Calculated properties

Q: What does SevenNet-l3i5 (machine-learned potential) give for rhombohedral SiTiN2 (R-3m)?
A: The ΔH_f is -1.06 eV atom⁻¹.

Q: What does r2SCAN+SOC give for tetragonal BiZnCaF (P4/nmm) (remark: doubtful: it includes the strain energy of another functional's geometry)?
A: The ΔH_f is -1.75 eV atom⁻¹.

Q: What does PBE+D3(BJ) give for monoclinic ZrHf2S4Se2 (C2/m)?
A: The ΔH_f is -1.57 eV atom⁻¹.

Task: estimate the GGA-PBEsol result for cubic ordered Mg0.75Cd0.25 (Pm-3m).
Answer: ΔH_f -0.07 eV atom⁻¹
In the lab, CdMg3 (P63/mmc) shows a formation enthalpy of -22.6 kJ/mol (298 K).

Task: estimate the PET-OMat-S (machine-learned potential) result for orthorhombic ThYP4 (Pmn21).
Answer: ΔH_f -1.01 eV atom⁻¹

Task: estimate the r²SCAN result for orthorhombic Ta3Hf2C5 (Immm).
Answer: ΔH_f -0.93 eV atom⁻¹

Task: estimate the SevenNet-l3i5 (machine-learned potential) result for rutile GeO2 (P42/mnm).
Answer: ΔH_f -1.61 eV atom⁻¹
Experiment gives GeO2 (P42/mnm) a formation enthalpy of -580 kJ/mol (α, tetragonal).

Q: What does rSCAN give for BeTiB (P-6m2) (remark: doubtful: it includes the strain energy of another functional's geometry)?
A: The ΔH_f is -0.59 eV atom⁻¹.

Task: estimate the GGA-PBEsol result for orthorhombic VIn2PO8 (Amm2).
Answer: ΔH_f -2.10 eV atom⁻¹

Q: What does PET-OMAD-S+D3(BJ) (machine-learned potential) give for a nanosheet of Sc6Se3Te2S4?
A: The ΔH_f is -1.60 eV atom⁻¹.

Q: What does rev-vdW-DF2 give for a nanosheet of 1T-VS2 (1 layer thick)?
A: The ΔH_f is -0.97 eV atom⁻¹.

Q: What does revPBE+D3(BJ) give for CsPbI3 (P4/mbm)?
A: The ΔH_f is -1.50 eV atom⁻¹.
Experiment gives CsPbI3 (Pnma) a formation enthalpy of -538.9 kJ/mol (solution calorimetry in DMSO).

Task: estimate the PET-OMat-S (machine-learned potential) result for rhombohedral NiMnS2 (R-3m).
Answer: ΔH_f -0.38 eV atom⁻¹

Q: What does SevenNet-l3i5+D3(BJ) (machine-learned potential) give for orthorhombic MgGeN2 (Pna21)?
A: The ΔH_f is -0.73 eV atom⁻¹.

Task: estimate the GGA-PBE result for monoclinic Sc2GeSiO7 (Cm).
Answer: ΔH_f -2.84 eV atom⁻¹

Q: What does GGA-PBEsol give for MoGeSi (Cmmm) (remark: doubtful: it includes the strain energy of another functional's geometry)?
A: The ΔH_f is -0.39 eV atom⁻¹.

Q: What does SevenNet-l3i5 (machine-learned potential) give for monoclinic WReS4 (Pm) (remark: doubtful: it includes the strain energy of another functional's geometry)?
A: The ΔH_f is -0.60 eV atom⁻¹.

Q: What does GGA-PBEsol give for hexagonal SrNaP (P-62m)?
A: The ΔH_f is -0.82 eV atom⁻¹.

Task: estimate the r2SCAN+D3(BJ) result for tetragonal ordered In0.75Al0.25P (I-42m) (remark: doubtful: it includes the strain energy of another functional's geometry).
Answer: ΔH_f -0.46 eV atom⁻¹

Q: What does GGA-PBEsol give for WTe2 (Pmn21) (remark: doubtful: it includes the strain energy of another functional's geometry)?
A: The ΔH_f is -0.12 eV atom⁻¹.
When WTe2 (Pmn21) is measured, the formation enthalpy is -38 kJ/mol (single crystal, 298.15 K, fluorine combustion calorimetry).

Q: What does r²SCAN give for monoclinic FeSc3Y3SbP (Pm)?
A: The ΔH_f is -0.65 eV atom⁻¹.

Task: estimate the GGA-PBEsol result for K2Cd2O3 (P21/c).
Answer: ΔH_f -1.16 eV atom⁻¹

Task: estimate the rev-vdW-DF2 result for WMoS3Se (Cm) (remark: doubtful: it includes the strain energy of another functional's geometry).
Answer: ΔH_f -0.91 eV atom⁻¹

Q: What does GGA-PBE give for rhombohedral NbTaNa2O6 (R-3)?
A: The ΔH_f is -2.57 eV atom⁻¹.